First-principles data

When InP (F-43m) is measured, the volume is 25.27 Å³/atom (diffraction). With RPBE, we obtain for indium phosphide (InP) an average volume per atom of 27.1 Å³/atom.